formula  symmetry  case  functional  V/N [A^3/atom]  lab value
cubic CsPbF₃  Pm-3m  biaxially strained by +0.75% in the (001) plane  PBE+D3  23.5  unstrained CsPbF3 (Pm-3m): volume 21.77 Å³/atom (diffraction)
trigonal Cd3 S1 Si1  P3m1  -  revPBE  22.6  -
TiIrSi2  P4/mmm  -  BLYP  14.6  -
monoclinic ordered PbGe₂.₅Si₂.₅  Pm  -  PBEsol  24.1  -
tetragonal Br6 Cs1 Na1 Pb2  P4/mmm  P = 2 GPa  PET-MAD-S 1.6 (machine-learned potential)  37.8  -
trigonal ordered Cd₀.₅Hg₀.₅Se  P3m1  under uniaxial strain of +1.2% in the [1-100] direction  PET-OMAD-S (machine-learned potential)  28.6  -
rhombohedral ordered In₀.₅Al₀.₅O  R-3m  -  PBEsol  11.6  -
WFeP8  P-31c  -  PBE  14.5  -
wurtzite MnN  -  -  PET-OMat-S (machine-learned potential)  10.1  -
Sr2PtPd3As4  Cm  -1.2% biaxial strain in the (001) plane  PET-MAD-S 1.6 (machine-learned potential)  20.0  -
hexagonal N2 Ta1 Ti1  P-6  -  PBEsol  10.7  -
orthorhombic Ni1 Si3 Y1  Cmmm  -  PBEsol  16.0  Ni1 Si3 Y1 (Amm2): volume 16.59 Å³/atom (diffraction)
Mn2P2S3Se3  R3  +2% biaxial strain in the (0001) plane  rev-vdW-DF2  22.0  -
Ni2ZnGe  Fm-3m  at 6 GPa  PBE  11.9  -
orthorhombic Ge1 Nb1 Si3 Ti1  C222  -  PBEsol  14.5  -
NaMo6Se8  R-3  +2.4% biaxial strain in the (0001) plane  GFN1-xTB (tight binding)  21.0  unstrained NaMo6Se8 (R-3): volume 20.66 Å³/atom (300 K, diffraction)